Computed values

We ran DFT-LDA on Mo3S5Te (P31m) and found that its formation energy is -0.74 eV/atom.
When unstrained CuO (C2/c) is measured, the volume is 10.13 Å³/atom (diffraction). We ran MS-B86bl on zinc blende CuO (+2.4% [110] uniaxial strain) and found that its volume is 11.5 Å³ per atom.
We ran GGA-PBEsol on CaSe3 (Pc) (lattice fixed to that of BaSe3) and found that its average nearest-neighbor distance is 2.576 Å and its mean distance d_avg of the 7 nearest atoms from the Ca site is 3.271 Å.
When VTiB4 (Immm) is calculated with optB88-vdW, the electronic DOS in a window of about ±0.2 eV centered on the Fermi energy is 0.319 states/eV per atom.